Simulation summary

LiGaO2 (Pna21), (100) surface, 10.8 Å film by HSE => theoretical smallest direct gap 3.595 eV; vs observed: bulk LiGaO2 (Pna21): band gap 5.2 eV
AlGaNAs (P3m1), (11-20) facet, slab thickness = 7.0 Å by GGA-PBEsol => theoretical smallest direct gap 0.921 eV
CdS (P63mc), (10-10) facet, slab thickness = 3.6 Å by GGA-PBE => theoretical smallest direct gap 1.823 eV; vs observed: bulk CdS (sphalerite, F-43m): band gap 2.42 eV (298 K)
RbSO2F (P21/m) by GLLB-SC => theoretical smallest direct gap 6.712 eV
ZnSiN2 (R3m), (11-20) facet, slab thickness = 9.2 Å by HSE06@PBE => theoretical smallest direct gap 2.462 eV
Al4GaAs5 (Imm2) by RPBE => theoretical smallest direct gap 1.623 eV
ferroelectric NbLiO3 by LDA => theoretical smallest direct gap 3.472 eV; vs observed: smallest direct gap 4.12 eV (optical absorption)
ZnMgO2 (Pmc21), (010) facet, slab thickness = 16.8 Å by HSE06@PBE => theoretical smallest direct gap 3.443 eV; vs observed: ZnMgO2 (alloy, P63mc): band gap 4.5 eV (film)